{"compound": "zinc-blende InSb", "method": "DFT-LDA", "polycrystalline shear modulus in the Voigt-Reuss-Hill approximation [GPa]": 22.32, "VRH Young's modulus [GPa]": 57.73, "single-crystal elastic constant C11 [GPa]": 66.40, "single-crystal elastic constant C12 [GPa]": 36.55, "single-crystal elastic constant C44 [GPa]": 29.24, "isotropic Poisson ratio (VRH)": 0.293, "observed": "shear modulus 23 GPa (isotropic average), Young's modulus 61.9 GPa (zincblende, isotropic polycrystal average), C11 67.2 GPa (ZnS type, single crystal, adiabatic), C12 36.7 GPa (zincblende, 298 K), C44 30.2 GPa (ZnS type, single crystal, adiabatic), Poisson's ratio 0.298 (isotropic average of measured elastic constants)"}
{"compound": "GaSe", "space_group": "P-6m2, no. 187", "method": "PET-OMAD-S+D3(BJ) (machine-learned potential)", "polycrystalline shear modulus in the Voigt-Reuss-Hill approximation [GPa]": 23.24, "VRH Young's modulus [GPa]": 58.19, "ΔE (vs. R3m phase) [meV/atom]": -0.09}
{"compound": "CaCdCl4", "system": "free-standing 2D crystal, -1.5% in-plane uniaxial strain perpendicular to the shortest lattice vector", "method": "RPBE", "EA [eV]": 4.0}
{"compound": "ordered Sr0.875Ca0.125TiO3", "space_group": "Pm-3m, no. 221", "system": "(111)-plane biaxial strain: -0.5%", "method": "DFT (PBE)", "lattice constant a [Å]": 7.851, "crystallographic density Dx [g/cm^3]": 4.874, "nearest-neighbor distance averaged over all atoms [Å]": 2.120, "min. Sr–1NN distance [Å]": 2.760, "distance from strontium to the furthest atom in its first coordination sphere [Å]": 2.804, "lattice strain perpendicular to the (111) planes [%]": 0.319}
{"compound": "HfZrCSe", "space_group": "R3m, no. 160", "system": "(0001)-plane biaxial strain: +1.2%", "method": "DFT (PBEsol)", "remark": "doubtful: the smearing may have much effect on the result", "electronic DOS g(EF) [states/eV per atom]": 0.244}
{"compound": "Rb2Fe2P2O9", "space_group": "P-1, no. 2", "method": "r2SCAN meta-GGA", "magnetic moment per atom [μB/atom]": 0.0}
{"compound": "BaFe2Al9", "space_group": "P6/mmm, no. 191", "system": "biaxially strained by -1.5% in the (0001) plane, cell otherwise fixed", "method": "DFT (PBE)", "remark": "doubtful", "average DOS within approximately ±0.4 eV of the Fermi level [states/eV per atom]": 0.525}
{"compound": "Li2TiF6", "space_group": "P42/mnm", "method": "DFT (PBE)", "calculated bandgap energy [eV]": 4.6}
{"compound": "Ta2Si", "space_group": "I4/mcm, no. 140", "method": "SevenNet-0 (machine-learned potential)", "E_form [eV per atom]": -0.6, "observed": "formation enthalpy -126.4 kJ/mol, or -0.4367 eV/atom (tetragonal)"}
{"compound": "Pb2AlBiO6", "space_group": "P4/mmm, no. 123", "method": "DFT-LDA", "nearest-neighbor distance averaged over all atoms [Å]": 2.082, "lattice constant a [Å]": 4.009, "lattice constant c [Å]": 7.897, "Bi-site bond length averaged over the 6 nearest neighbours [Å]": 2.032}
{"compound": "In2ScAlN4", "space_group": "Cm", "system": "+2% uniaxial strain along [100]", "method": "DFT (PBE)", "remark": "doubtful", "hole eff. mass (directional harmonic avg.) [m_0]": 1.655}
{"compound": "CoNi2Ge6", "space_group": "I4/mmm", "method": "DFT-LDA", "mean atomic volume [A^3/atom]": 15}
{"compound": "ordered Mg0.25Cd0.125Zn0.625O", "space_group": "Cm, no. 8", "system": "(001)-plane biaxial strain: +0.5%", "method": "r2SCAN meta-GGA", "calculated smallest valence-to-conduction band gap at the same k-point [eV]": 1.330}
{"compound": "BaMn2Bi2", "space_group": "I4/mmm, no. 139", "system": "biaxially strained by +3.6% in the (100) plane, cell otherwise fixed", "method": "r2SCAN meta-GGA", "max. atomic spin moment ms [μB]": 4.198, "observed": "unstrained BaMn2Bi2 (ThCr2Si2-type, I4/mmm): ordered moment 3.83 μB (single crystal, for Mn, 4 K, single-crystal neutron diffraction)"}
{"compound": "ordered PbS0.25Se0.25Te0.5", "space_group": "R3m, no. 160", "system": "biaxially strained by +3% in the (0001) plane, cell otherwise fixed", "method": "HSE06 hybrid DFT", "calculated bandgap energy [eV]": 0.9}
{"compound": "V2C", "space_group": "Fd-3m, no. 227", "method": "SevenNet-0 (machine-learned potential)", "mean atomic volume [A^3/atom]": 11, "observed": "V2C (Pbcn): volume 10.99 Å³/atom (diffraction)"}